At the r2SCAN meta-GGA level, cubic NiW2 (Fm-3m, cubic) shows a cell volume per atom of 15.6 A^3/atom. At the GFN1-xTB (tight binding) level, SnTi3Se8 (P-4) (remark: doubtful: it relaxed to a cell whose proportions differ from the given one's by over 8%) shows a cell volume per atom of 24.5 A^3/atom. At the DFT (PBEsol) level, tetragonal Au2Hf (I4/mmm, tetragonal) shows a cell volume per atom of 17.9 A^3/atom. At the PET-OMat-S (machine-learned potential) level, Bi2O2Se (I4/mmm) shows a cell volume per atom of 19.1 A^3/atom. Experimentally, it has a volume of 18.49 Å³/atom (diffraction). According to SevenNet-l3i5 (machine-learned potential), t-hafnium dioxide has a cell volume per atom of 11.3 A^3/atom. Experiment gives HfO2 (P21/c) a volume of 11.53 Å³/atom (diffraction). According to DFT (PBE), trigonal C2Cs2Pt (P-3m1, trigonal) (+4.5% [0001] uniaxial strain) has a cell volume per atom of 31.0 A^3/atom. Measurements on unstrained C2Cs2Pt (P-3m1) find a volume of 28.71 Å³/atom (diffraction). At the DFT (PBE) level, L21 MnRh2Ti shows a cell volume per atom of 14.5 A^3/atom. According to DFT-LDA, tetragonal Ni3Ru3ScZr (P-4m2, tetragonal) has a cell volume per atom of 13.3 A^3/atom. According to DFT (PBE), tetragonal manganese(II) selenide (I-4m2, tetragonal) has a cell volume per atom of 24.5 A^3/atom. In experiments on MnSe (P63mc), the volume is 24.70 Å³/atom (diffraction). At the r2SCAN meta-GGA level, orthorhombic CuIn3Ni2 (Cmmm, orthorhombic) shows a cell volume per atom of 17.4 A^3/atom. According to DFT (PBE), cubic AsInMo6 (Pm-3, cubic) has a cell volume per atom of 16.0 A^3/atom. According to DFT-LDA, Pb6OSe5 (C2/m) has a cell volume per atom of 25.7 A^3/atom.